Calculated properties

crystal, symmetry, case, experiment, method, remark, result
cubic Ir3Rh, "Pm-3m, #221", -, -, r²SCAN, -, heat of formation 0.0 eV per atom
cerium-doped {Y9Lu3}[Ga8](Al12)O48 garnet, -, -, -, GGA-PBEsol, -, host lattice constant 12.079 Å
tetragonal BiBa4As, "P4/nmm, #129", (001) face, -, GGA-PBE, -, γ_surf 0.3 J/m^2
SrBe2N2, I4/mcm, -, -, r²SCAN, -, ρ_calc 3.75 g/cm^3; energy above the lowest-energy combination of other phases -122 meV/atom; cohesion energy 5.02 eV per atom
tetragonal TaKN2, "P4/nmm, #129", -, -, r²SCAN, -, average volume per atom 17 Å3/atom
PaAl4, Cmcm, -, -, r²SCAN, -, ρ_calc 5.88 g/cm^3; energy above the lowest-energy combination of other phases 71 meV/atom; cohesion energy 4.30 eV per atom; DOS(EF) 0.87 per eV per atom
rhombohedral Y4Ge3SiO14, "R-3m, #166", -, -, r²SCAN, -, average volume per atom 11 Å3/atom
monoclinic TlKF2, "P21/m, #11", -, -, r2SCAN+rVV10, -, heat of formation -2.4 eV per atom
trigonal TiSi2N4, "P-3m1, #164", -, -, r2SCAN+rVV10, -, magnetization M 0.0 Bohr magnetons per atom
monoclinic Sn2Tl2S3, "C2/c, #15", -, -, "the study of doping limits (r2SCAN+rVV10, against HSE06's band edges)", -, n-type doping limit below the CBM 0.03 eV; p-type pinning energy relative to the VBM 0.60 eV
SmPtP, P-6m2, (10-11) surface, -, r²SCAN, -, γ_surf 1.2 J/m^2
"AlN: AlN with 5 N added, in charge state +2, structure 969ba5", -, -, -, our DFT code (PBEsol), -, energy difference ΔE with respect to the starting configuration 0.70 eV
tetragonal ReCuO4, "I-4, #82", (100) face, -, r2SCAN+rVV10, -, E_vac − E_VBM 6.3 eV
cubic SnNi4Tb, "F-43m, #216", -, -, r²SCAN, 4f moments left out, magnetization M 0.0 Bohr magnetons per atom
orthorhombic Cu4SrBaSe4, "Pmn21, #31", -, -, r2SCAN+rVV10, -, magnetization M 0.0 Bohr magnetons per atom
ScPdGa4, Cmcm, interstitial H, -, r²SCAN, -, interstitial hydrogen binding energy -0.55 eV; V(host + one H atom) − V(host) 5.7 Å3; change in total magnetization of the cell upon insertion of one H atom 0.00 Bohr magnetons
orthorhombic RhTh3, "Cmcm, #63", (041) face, -, r²SCAN, -, γ_surf 1.2 J/m^2
"Si: silicon with 3 H added and 1 Si removed, in charge state +1, structure 83cca1", -, -, -, our DFT code (PBEsol), -, energy difference ΔE with respect to the starting configuration -2.94 eV
cubic IrLu2Li, "Fm-3m, #225", -, -, r²SCAN, -, average volume per atom 19 Å3/atom
hexagonal SnPtSc, "P-62m, #189", -, -, r²SCAN, -, magnetization M 0.0 Bohr magnetons per atom
F–Si–O–Si(CH2)(O)–NH2 dimer under +0.1% strain, -, -, -, "VASP (PBE, half hole)", -, N 1s XPS peak shift 0.80 eV; Si 2p chemical shift for the left atom 2.10 eV
KGaF4, P21/m, -, KGaF4 (Pnma): volume 14.56 Å³/atom (diffraction), r2SCAN+rVV10, -, average volume per atom 14 Å3/atom
LaScO3, R3c, -, "LaScO3 (perovskite, Pnma): density 5.786 g/cm³ (from unit-cell volume)", r²SCAN, -, ρ_calc 5.77 g/cm^3; cohesion energy 7.11 eV per atom
hexagonal SnPt5, "P-62m, #189", -, -, r²SCAN, -, magnetization M 0.0 Bohr magnetons per atom
Sr3GdRhO6, R-3c, -, -, r²SCAN, the magnetic order is undecided, magnetization M 0.6 Bohr magnetons per atom
hexagonal Cu5Eu, "P6/mmm, #191", -, -, r²SCAN, -, heat of formation -0.1 eV per atom
ThSiO4, I41/amd, -, volume 13.39 Å³/atom (diffraction), r²SCAN, -, average volume per atom 13 Å3/atom
monoclinic Cu2PbO2, "C2/c, #15", H interstitial defect (H_i), -, a hydrogen-like model (on r2SCAN's band mass), -, donor transition level below the conduction band minimum 0.02 eV; depth of the defect's deepest level from the nearer band edge 0.02 eV
cubic RuBa2H6, "Fm-3m, #225", -, -, r²SCAN, -, ρ_calc 4.89 g/cm^3; energy above the lowest-energy combination of other phases -191 meV/atom; cohesion energy 3.38 eV per atom
rhombohedral HgCs, "R-3m, #166", -, -, r2SCAN+rVV10, -, heat of formation -0.2 eV per atom
trigonal ThNiTe, "P-3m1, #164", -, -, r2SCAN+rVV10, -, heat of formation -0.7 eV per atom
hexagonal Cu6Th2Ba, "P6/mmm, #191", -, -, r²SCAN, -, magnetization M 0.0 Bohr magnetons per atom